PW91 gives Zr4AlN3 (P63/mmc) a mean atomic volume of 14.4 Å³/atom. DFT-HSE06 predicts that Mn3PO7 (R3m) has a magnetic moment of 1.09 μB/atom. PBE+U gives Rb3MnF7 (P4/mbm) a unit cell dimension a of 8.216 angstrom and a c-axis length of 5.988 angstrom. In the lab, Rb3MnF7 (P4/mbm) shows a = 8.05, c = 5.89 Å (diffraction). DFT-PBE gives LaCoZn (Pnma) a magnetic moment of 0.00 μB/atom. DFT-PBE predicts that Cd2SeTe (R-3m) has a mean density of states in a window of roughly ±0.2 eV centred on E_F of 0.323 states/eV per atom and a mean magnitude of the group velocity on the Fermi surface of 4.380 10⁵ m/s. DFT-r2SCAN predicts that HfTiVN3 (I4mm) (+2.4% biaxial strain in the (001) plane) has a unit cell dimension a of 3.121 angstrom, a c-axis length of 12.91 angstrom, a density of 8.431 g/cm^3, a mean distance to the closest neighbouring atom of 2.063 angstrom, a minimum first-shell coordination distance d_min of V of 2.031 angstrom and a distance from V to its farthest first-shell neighbor of 2.263 angstrom. DFT-PBEsol gives Cd5S3Se2 (R3m) (pressure: 4 GPa) a (V − V_0)/V_0 of -5.858 %. PET-OMat-S (machine-learned potential) gives ZrPdSi2 (Pmn21) (remark: without LO-TO splitting) a highest phonon wavenumber at q = 0 (without LO–TO splitting) of 349 cm⁻¹. PW91 predicts that Ti2Pt2GeSi (R3m) has a hole effective mass (harmonic mean over directions) of 0.710 mₑ. DFT-PBEsol predicts that GaScO3 (Cm) has an E_f of -2.72 eV/atom. RPBE predicts that TiVO4 (Imm2) (remark: doubtful: differences from other cells or methods may come from unequal k-meshes, smearings or other settings) has a spin polarisation of the electronic states near the Fermi level of 96.71 %. PBE+D3(BJ) predicts that VSe2 (P-3m1) (with the lattice vectors of HfSe2) has a mean distance to the closest neighbouring atom of 2.572 angstrom and a mean V-site bond distance (CN = 6) of 2.572 angstrom. DFT-r2SCAN gives TaNbO4 (P21/c) a unit cell dimension a of 5.730 angstrom, a unit-cell edge length b of 4.945 angstrom, a c-axis length of 5.727 angstrom, a density of 7.935 g/cm^3, a mean distance to the closest neighbouring atom of 2.006 angstrom and a conventional unit-cell parameter β of 119.4 degrees. DFT-PBEsol gives PtGe (P63mc) a mean atomic volume of 16.7 Å³/atom. Experiment gives PtGe (Pnma) a volume of 16.08 Å³/atom (diffraction). DFT-PBE predicts that Ge8Si7C (Cm) has a theoretical electronic band gap of 0.00 eV. GFN1-xTB (tight binding) predicts that InGaN2 (P3m1) (pressure: 9 GPa) (remark: without LO-TO splitting) has a highest phonon wavenumber at q = 0 (without LO–TO splitting) of 530 cm⁻¹.